First-principles data

PbBiIO$_6$ (P312) / DFT-r2SCAN / E above hull 74 meV atom⁻¹ / E$_{coh}$ per atom 3.37 eV atom⁻¹ / crystal density 7.31 g cm⁻³ / SOC-corrected formation energy -0.666 eV atom⁻¹
CuWO$_4$ (P$\bar{1}$) / DFT-HSE06 / size of the largest magnetic moment inside any copper atomic sphere 0.75 Bohr magnetons [experimental value: ordered moment = 0.67 μB (for Cu)]